Calculated properties

At the r2SCAN+rVV10 level, CrSeI [P42/mmc, tetragonal] shows a ρ of 5.49 g/cm^3, an E_hull (compound itself excluded from the hull) of 30 meV per atom and an E_coh per atom of 3.35 eV per atom. At the DFT-r2SCAN level, Ta3Si2 [P4/mbm, tetragonal] shows an enthalpy of formation of -0.6 eV per atom. At the PBEsol, Reuss's bound at 300 K level, GaGe3Si6 [I-4m2] shows a Reuss-averaged bulk modulus at 300 K (PBEsol) of 78 GPa. According to DFT-HSE06, TiPN3 [C2/c, monoclinic] has a calculated minimum vertical gap between the valence and conduction bands of 2.54 eV. According to DFT-HSE06, stishovite (SiO2) [P42/mnm] has a magnetization M of 0.0 μ_B/atom. At the phonons alone in r2SCAN, at 300 K level, Ba2N (dibarium nitride) [R-3m, rhombohedral] shows an electron mean free path λ at 300 K (r2SCAN) of 7.1 nm. At the r2SCAN+rVV10 level, PoSe2 [R-3m] shows a ρ of 6.81 g/cm^3 and an E_coh per atom of 2.75 eV per atom. At the PBEsol, with HSE06's band energies level, body-centered tetragonal zinc oxide (carriers: electrons) shows a percentage of n-type resistivity due to acoustic-phonon scattering, rounded to the nearest 5% of 0.0 % and an n-type density-of-states effective mass from HSE06 bands of 0.26 m0. At the DFT-PBEsol level, β-magnesium silver antimonide shows a bulk resistivity at room temperature of 52 μΩ cm. At the r2SCAN+rVV10 level, ThBaBr6 [Pmma, orthorhombic] shows a magnetization M of 0.0 μ_B/atom. Measurements on SmTl (Pm-3m) find a volume of 28.09 Å³/atom (diffraction). According to PBEsol, at 300 K with vibrations, SmTl [Pm-3m] has a PBEsol volume at 300 K including vibrational effects of 27.64 Å³/atom. At the DFT-PBE level, CuPd2Fe [I4/mmm, tetragonal] shows a ρ of 9.97 g/cm^3, an E_hull (compound itself excluded from the hull) of -20 meV per atom, an E_coh per atom of 4.08 eV per atom and a D(E_F) of 0.45 per eV per atom. According to DFT-r2SCAN, TcTa [Pm-3m, cubic] has a r2SCAN square-wire resistivity ρ (w = 8 nm, T = 300 K) of 21.1 μΩ cm. According to r2SCAN+rVV10, RbKTe2 [P-62m] has a magnetization M of 0.0 μ_B/atom. In the lab, Tm2S3 (Pnma) shows a density of 6.83 g/cm³ (III, Sb2S3 type, single crystal, directly measured density). According to DFT-r2SCAN, Tm2S3 (thulium(III) sulfide) [Pnma, orthorhombic] has a ρ of 6.98 g/cm^3 and an E_hull (compound itself excluded from the hull) of 35 meV per atom. According to r2SCAN+rVV10, NaB2F7 [C2/c, monoclinic] has an ε(0) of 4. At the DFT-r2SCAN level, TaO5As [P4/n, tetragonal] shows a mean atomic volume of 12 Å³/atom. At the DFT-r2SCAN level, PbLu2C [P63/mmc, hexagonal] shows a bulk resistivity at room temperature of 39 μΩ cm. At the r2SCAN+rVV10 level, AlZn2TeCl5 [P1, triclinic] shows a mean atomic volume of 27 Å³/atom. At the DFT-r2SCAN level, CuZr2H [I-4m2, tetragonal] shows an enthalpy of formation of -0.3 eV per atom. At the r2SCAN+rVV10 level, ZrLiNSe [Pmmn, orthorhombic] shows a ρ of 4.65 g/cm^3 and an E_hull (compound itself excluded from the hull) of 31 meV per atom. At the r2SCAN with independent particles and HSE06's gap, where absorption reaches 1 per μm level, ordered KNa1.5Li0.5Sb [P-4m2, tetragonal] (gap: HSE06, wavelength: 589, thickness: 500) shows an optical absorption edge taken at α = 1 μm⁻¹ of 1.65 eV. According to DD-r2SCANH with spin-orbit coupling, TaInO3 [R-3, rhombohedral] has a DD-r2SCANH minimum direct gap minus fundamental gap of 0.85 eV. According to HSE06+D3, TlGaNH [P3m1] (no spin) has a mean atomic volume of 16 Å³/atom.